Compound  Symmetry  Case  Method  Remark  Result  experimental value
GaAl2P3  Imm2, orthorhombic  -  GGA-PBE  -  unit-cell edge length a 3.896 Å; unit-cell parameter b 11.69 Å; unit-cell parameter c 5.505 Å  -
YTh3  Pm-3m  -  r2SCAN meta-GGA  -  unit-cell edge length a 5.058 Å; crystal density 10.07 g/cm^3; mean nearest-neighbour (NN) spacing 3.577 Å; shortest interatomic distance d_min 3.577 Å  -
Th2Cd  I4/mcm, tetragonal  -  r2SCAN meta-GGA  doubtful: the k-mesh, or the interpolation on it, may be too coarse  unit-cell edge length a 7.967 Å; unit-cell parameter c 5.632 Å  -
CaBe2Ge2  P4/nmm  -  GGA-PBE  -  unit-cell edge length a 4.041 Å; unit-cell parameter c 9.891 Å  a = 4.02, c = 9.92 Å (diffraction)
ordered Sc0.25Ga0.5Al0.25N  P-42m, tetragonal  -  GGA-PBE  -  unit-cell edge length a 4.625 Å; unit-cell parameter c 4.558 Å; crystal density 4.554 g/cm^3; mean nearest-neighbour (NN) spacing 1.958 Å; average bond length from Sc to its 4 closest atoms 2.072 Å  -
In2SeS  P-6m2  Bi substituting for Se, 1 in 8  PBE+D3(BJ)  -  unit-cell edge length a 3.935 Å; unit-cell parameter c 16.82 Å; average distance from the impurity site to the 3 nearest atoms 2.920 Å; relative change in volume per atom 1.519 %  -
InCu3O2  R-3m, rhombohedral  magnesium dopant on a copper site, 1 in 12  GGA-PBE  -  unit-cell edge length a 6.000 Å; unit-cell parameter c 9.747 Å; average distance from the impurity site to the 2 nearest atoms 1.922 Å; relative change in volume per atom 1.011 %  -
K4HgP2  R-3m, rhombohedral  sodium dopant on a potassium site (10-fold site), 1 in 16  r2SCAN meta-GGA  -  unit-cell edge length a 5.632 Å; unit-cell parameter c 26.89 Å; average distance from the impurity site to the 10 nearest atoms 3.587 Å; relative change in volume per atom -1.687 %  -
Ga2AlAs3  P63mc, hexagonal  zinc dopant on a gallium site (site 2 of 2), 1 in 12  r2SCAN meta-GGA  -  unit-cell edge length a 3.988 Å; unit-cell parameter c 19.82 Å; average distance from the impurity site to the 4 nearest atoms 2.447 Å; relative change in volume per atom -0.204 %  -
Si6C5Ge  Cm  Sb substituting for Si (site 5 of 6), 8.33% Sb  GGA-PBEsol  -  unit-cell edge length a 17.21 Å; unit-cell parameter b 3.180 Å; unit-cell parameter c 5.350 Å; average distance from the impurity site to the 4 nearest atoms 2.187 Å; relative change in volume per atom 4.135 %  -
FeCo3Ni3Ge  P4mm  Al substituting for Fe, 1 in 4  GGA-PBEsol  -  unit-cell edge length a 3.516 Å; unit-cell parameter c 6.981 Å; average distance from the impurity site to the 12 nearest atoms 2.485 Å; relative change in volume per atom 0.433 %  -
Sn2SiGe3  P3m1, trigonal  indium dopant on a tin site (site 2 of 2), 5.56% In  GGA-PBEsol  -  unit-cell edge length a 4.179 Å; unit-cell parameter c 10.32 Å; average distance from the impurity site to the 4 nearest atoms 2.584 Å; relative change in volume per atom -0.124 %  -
rocksalt tin monoarsenide  Fm-3m, cubic  phosphorus dopant on an arsenic site, 1 in 16  GGA-PBE  -  unit-cell edge length a 5.795 Å; average distance from the impurity site to the 6 nearest atoms 2.842 Å; relative change in volume per atom -0.679 %  -
ordered In0.5Ga0.5Te  -  zinc dopant on a gallium site in a sheet, 1 in 9  GGA-PBE  -  unit-cell edge length a 4.273 Å; thickness t measured between outermost atomic centres 5.341 Å; average distance from the impurity site to the 4 nearest atoms 2.692 Å; ΔA_atom/A_atom 0.785 %  -
ordered MgZnSi0.5Ge0.5S4  C2/m, monoclinic  -  r2SCAN meta-GGA  -  unit-cell edge length a 12.54 Å; unit-cell parameter b 7.249 Å; unit-cell parameter c 7.227 Å  -
GeS  R3m  -  rev-vdW-DF2  -  unit-cell edge length a 3.796 Å; unit-cell parameter c 9.871 Å; crystal density 4.234 g/cm^3; mean nearest-neighbour (NN) spacing 2.556 Å; average bond length from S to its 3 closest atoms 2.556 Å  GeS (amorphous): density = 3.31 g/cm³ (red-brown form, specific gravity)